Simulation summary

1. CrSi2 (space group Fddd): PBEsol (remark: without LO-TO splitting) highest zone-center phonon 506 cm⁻¹; vs observed: CrSi2 (P6222): highest zone-centre phonon 456 cm⁻¹ (the highest Raman-active mode, at 295 K, by Raman spectroscopy, on a single crystal)
2. Ta2Zn3Al3 (space group Pmmm), Zn-site Ag (AgZn) (next to 4 Al, 4 Ta and 4 Zn), 1 out of 12: rev-vdW-DF2 density of states within about 0.4 eV of the Fermi level 0.315 states/eV per atom
3. Ta2W2S3Se5 (space group P3m1), neutral S vacancy (VS) (site 2 of 3), 36-atom supercell, referenced to the pure elements: r²SCAN (remark: doubtful: it includes the strain energy of another functional's geometry) formation energy 3.8 eV
4. MgTl2SiSe4 (space group I-42m), (100)-oriented surface, t_film = 4.0 Å: TASK calculated smallest direct gap 1.781 eV
5. CaMg5ZnCu (space group Imm2): PET-OMat-S (machine-learned potential) bulk modulus 38 GPa
6. Ag4SnSb (space group P4/mmm), (110)-oriented surface, t_film = 10.5 Å: HSE06 work function 4.4 eV
7. SrCaMgP2 (space group Cmc21), (110) surface, 8.2 Å film: PBEsol calculated smallest direct gap 0.931 eV
8. CaGe2As2 (space group R-3m), sheet, 3 layers: rVV10 electron affinity 4.0 eV